Calculated properties

| Formula | Space group | System | Method | Result | measured |
|---|---|---|---|---|---|
| Zr2NbRh2 | Immm | - | PBEsol | lowest optical phonon at the zone centre (negative if imaginary) 82.54 cm⁻¹ | - |
| PbCd3S3Se | R3m | at 2 GPa | PBEsol | volume 26.8 Å³/atom | - |
| Ta5WFe4 | P4/mmm | at 3 GPa | HSE06 | volume 15.3 Å³/atom | - |
| C8H7BrO2 | P-1 | at 2 GPa | r2SCAN+D3(BJ) | volume 9.3 Å³/atom | C8H7BrO2 (P-1) at ambient pressure: volume = 10.70 Å³/atom (173 K, diffraction) |